Computed values

Sr2Fe2OSe2F2 (I4/mmm, No. 139), at 8 GPa | PBEsol+SOC | magnetization M 0.8 μB per atom
zircon-type ScVO4 (I41/amd) | LDA+U | calculated band gap E_g 2.7 eV; vs experiment: optical gap 3.49 eV (77 K, lowest band of the luminescence excitation spectrum)
Cd3STe2 (Imm2) | LDA (VWN) | calculated E_g^dir 0.267 eV
CH5NO2 (Pc, No. 7), at 2 GPa | rVV10 | calculated band gap E_g 4.2 eV